Ba2SrZr3O9 in P4/mmm by DFT (PBE) -> unit cell dimension a 4.209 Å, unit cell dimension c 12.63 Å, mass density 5.791 g/cm^3, ⟨dNN⟩ 2.271 Å
KScHf2O6 in No. 38 by DFT (PBE) -> unit cell dimension a 8.200 Å, lattice constant b 5.704 Å, unit cell dimension c 5.986 Å, mass density 6.370 g/cm^3, ⟨dNN⟩ 2.095 Å, min. K–1NN distance 2.853 Å
Nd2Co4Sn2Ge3 in Cmcm by DFT (PBE) -> unit cell dimension a 10.83 Å, lattice constant b 6.596 Å, unit cell dimension c 11.48 Å
K2ClBr in P-1 by r2SCAN meta-GGA -> unit cell dimension a 4.559 Å, lattice constant b 7.893 Å, unit cell dimension c 7.907 Å, mass density 2.396 g/cm^3, ⟨dNN⟩ 3.194 Å
Si2CN4 in No. 41 by DFT (PBE) -> unit cell dimension a 5.528 Å, lattice constant b 14.01 Å, unit cell dimension c 4.896 Å, mass density 2.176 g/cm^3, ⟨dNN⟩ 1.500 Å, min. Si–1NN distance 1.698 Å; vs experiment: a = 5.44, b = 13.58, c = 4.81 Å (powder, diffraction, on the paper's own axes)
AgCrSiO4 in Pnma by PBE+U -> unit cell dimension a 10.71 Å, lattice constant b 5.959 Å, unit cell dimension c 5.121 Å
AuNaTe4 in No. 13, under 8 GPa by r2SCAN meta-GGA -> unit cell dimension a 8.850 Å, lattice constant b 4.218 Å, unit cell dimension c 9.920 Å, mass density 7.691 g/cm^3, ⟨dNN⟩ 2.694 Å, min. Te–1NN distance 2.638 Å
T′-Pr2CuO4 in No. 139, under 7.5 GPa by DFT (PBE) -> unit cell dimension a 3.916 Å, unit cell dimension c 11.65 Å, mass density 7.611 g/cm^3, ⟨dNN⟩ 2.161 Å, min. Pr–1NN distance 2.313 Å, maximum first-shell bond length around praseodymium 2.581 Å; vs experiment: Pr2CuO4 (tetragonal, I4/mmm) at ambient pressure: a = 3.95, c = 12.17 Å